Calculations on Hf15SnO10N14 [P1, No. 1] with DFT-r2SCAN yield an average volume per atom of 13 Å3/atom. Calculations on the (001) surface plane of Pb2MgZn7Sn2O8 [P1, No. 1] with DFT-r2SCAN yield a molecular H2O adsorption energy (DFT, r2SCAN) of -1.51 eV. Calculations on the (105) surface plane of Fe5Al4Si [P4/mmm, No. 123] with DFT-r2SCAN yield an Ead of O using r²SCAN of -1.03 eV, an Ead of N using r²SCAN of -0.49 eV and an E_ads(N) − E_ads(O) (r2SCAN) of 0.54 eV. Calculations on LaLuO3 [R-3] with DFT-HSE06 yield a ΔEf of -3.6 eV per atom. With r²SCAN+rVV10, we obtain for Sr4Ta4O13(O2) [Cm, No. 8] a shear modulus of 76 GPa and a modulus of elasticity of 188 GPa. With DFT-r2SCAN, we obtain for the (0001) surface plane of Ti2NbBC2O [P-3m1, No. 164] a work function Φ of 5.8 eV. Calculations on Rb6K2Na3InAl4F24 [Cm] with DFT-r2SCAN yield an incompressibility of 49 GPa. With r²SCAN+rVV10, against HSE06's band edges, we obtain for a sulfur dopant on a chlorine site in MgZnGeSeBrCl3 [Pm, No. 6] (remark: relaxed again to a c axis 7% shorter than its try's) a deepest defect energy level (above the VBM or below the CBM, whichever is closer) of 1.15 eV and a dopant acceptor ionization energy EA − EV of 1.15 eV. Calculations on gallium monoxide [Aea2, No. 41] with DFT-r2SCAN yield an average volume per atom of 15 Å3/atom. Calculations on the (131) surface plane of BiIn2O2F5 [Pnma, No. 62] with r²SCAN+rVV10 (remark: perhaps lowered by a distortion) yield an E_surf of 0.8 J/m2. With DFT-r2SCAN, we obtain for the (310) surface plane of SrZn3Ti4O12 [Im-3, No. 204] (remark: perhaps lowered by a distortion) an E_surf of 1.4 J/m2. With r²SCAN+rVV10, we obtain for rubidium auride [F-43m, No. 216] an average volume per atom of 57 Å3/atom. Experimentally, RbAu (Pm-3m) has a volume of 34.64 Å³/atom (diffraction). With r²SCAN+rVV10, we obtain for zinc orthoborate [P-1, No. 2] a ΔEf of -2.1 eV per atom. With DFT-r2SCAN, we obtain for ScIn3O6 [Ia-3, No. 206] a shear modulus of 67 GPa and a modulus of elasticity of 178 GPa. Calculations on NaInSnO4 [Pmc21] (elements: metals) with DFT-r2SCAN yield a lowest antisite pair formation energy of 0.08 eV. Calculations on Ta3TeBr7 [P3m1, No. 156] with vdW-DF3-opt2 yield a net magnetization of 0.0 Bohr magnetons per atom. With DFT-r2SCAN, we obtain for CaLaN3 [P4/nmm, No. 129] an average volume per atom of 16 Å3/atom. With DFT-r2SCAN, we obtain for the (10-12) surface of YNi2 [P6/mmm] an E_surf of 1.7 J/m2. Calculations on Na2Zn2O3 [P4_32_12, No. 96] with DFT-r2SCAN yield a net magnetization of 0.0 Bohr magnetons per atom. Calculations on SrZrN2 [P6_3/mmc, No. 194] with DFT-r2SCAN yield a shear modulus of 110 GPa and a modulus of elasticity of 269 GPa. Calculations on Sr3Ta2O8 [C2/c, No. 15] with PBEsol ΔSCF, scaled to measurement yield an estimated lowest 4f→5d absorption energy of Ce³⁺ of 3.18 eV. With DFT-r2SCAN, we obtain for D024 HfPd3 a volumetric mass density of 13.13 g/cm³, a decomposition energy ΔEd (compound minus competing phases) of -121 meV per atom, a cohesive energy Ec of 5.57 eV per atom and a D(EF) of 0.15 per eV per atom. With spin-polarised G0W0 from HSE06 (with r²SCAN+U's spin-orbit coupling added), we obtain for Al3MoO6 [R3] (start: HSE06) a SOC-corrected G₀W₀ bandgap (HSE06 starting point) of 4.88 eV, a CBM spin splitting (G0W0+SOC, HSE06 starting point) of 0.00 eV and an energy of the lowest unoccupied d state above the CBM (G0W0 on HSE06, with SOC) of 0.00 eV. With DFT-r2SCAN, we obtain for BaNb2O4 [Pbcm, No. 57] a shear modulus of 66 GPa and a modulus of elasticity of 172 GPa.